Computed values

We ran LDA on niobium tungsten oxide (NbWO$_{4}$) (I$\bar{4}$m2) (under uniaxial strain of +0.75% in the [100] direction) and found that its volume is 11 Å3/atom.
When As1 B1 Ga1 N1 (P3m1) (1.5 GPa) is calculated with LDA, the volume is 13 Å3/atom.
We ran PBE+D3(BJ) on GaTe (P63mc) and found that its volume is 30 Å3/atom. Measurements on GaTe (C2/m) find a volume of 29.94 Å³/atom (diffraction).
When N2 O3 Zr3 (Cmc2$_{1}$) is calculated with PET-OMAD-S+D3(BJ) (machine-learned potential), the volume is 14 Å3/atom.
We ran WC on PbZnSeTe (P3m1) and found that its volume is 31 Å3/atom.
We ran PET-OMat-S (machine-learned potential) on copper zinc tin selenide (Cu$_{2}$ZnSnSe$_{4}$) (Fmm2) and found that its volume is 24 Å3/atom. Experimentally, Cu2ZnSnSe4 (I-42m) has a volume of 22.93 Å³/atom (diffraction).
When intermetallic W$_{2}$IrPt (Pmm2) (biaxially strained by -2.25% in the (100) plane) is calculated with optB88-vdW, the volume is 15 Å3/atom.
We ran PBE on scandium niobium oxide (ScNbO$_{4}$) (Cmmm) and found that its volume is 12 Å3/atom.